1. hexagonal ordered W0.5Mo0.5S2 (P-6m2, No. 187), under biaxial strain of +3% in the (0001) plane: HSE computed VBM–CBM gap 0.82 eV [experimental value: unstrained W0.5Mo0.5S2 (alloy, P63/mmc): band gap 1.4 eV (photoluminescence at ambient conditions)]
2. GaAl3O6 (R3): GGA-PBE computed VBM–CBM gap 4.52 eV [experimental value: GaAl3O6 (alloy, R-3c): band gap 7.88 eV (film, XPS energy-loss onset)]
3. MoCr3O8 (Cmmm): r²SCAN computed VBM–CBM gap 0.00 eV
4. Hf8N5 (P-4m2), +3.6% uniaxial strain along [001], other dimensions held: rSCAN computed VBM–CBM gap 0.00 eV
5. Ta2O5 (C2/m), -1% biaxial strain in the (001) plane: HSE06@PBE computed VBM–CBM gap 3.89 eV [experimental value: unstrained Ta2O5 (phase not stated): band gap 4.0 eV]
6. post-perovskite sodium magnesium fluoride, Cmc2₁ starting structure: r2SCAN+rVV10 computed VBM–CBM gap 7.94 eV
7. monoclinic Mg1 O6 Si2 Zn1 (Cm, No. 8), under biaxial strain of +1.5% in the (100) plane: PBE0@PBE computed VBM–CBM gap 6.31 eV
8. monoclinic S2 Sn1 Sr1 (P21/c, No. 14): B3LYP computed VBM–CBM gap 2.40 eV
9. ferroelectric orthorhombic hafnium oxide: GGA-PBE computed VBM–CBM gap 4.56 eV [experimental value: HfO2 (phase not stated): band gap 5.6 eV]
10. cubic ordered Mg0.75Zn0.25O (Pm-3m, No. 221), [111] axis strained uniaxially by -3%: HSE06@PBE computed VBM–CBM gap 4.09 eV
11. Hf1 Mo1 S6 Sn1, nanosheet: GGA-PBEsol computed VBM–CBM gap 0.24 eV
12. orthorhombic Li2 Nb1 O6 V1 (Amm2, No. 38), in the Li2TaNbO6 lattice: HSE computed VBM–CBM gap 3.75 eV
13. B2 iron rhodium (Pm-3m, No. 221): GGA-PBE computed VBM–CBM gap 0.00 eV
14. trigonal K2PtF6 (potassium hexafluoroplatinate(IV)) (P-3m1, No. 164): HSE06@PBE computed VBM–CBM gap 4.75 eV
15. WMoN2 (P3m1), +1% uniaxial strain along [11-20]: GGA-PBEsol computed VBM–CBM gap 0.00 eV
16. Pb2ZrSnO6 (P4/mmm), at 4 GPa: r²SCAN computed VBM–CBM gap 2.97 eV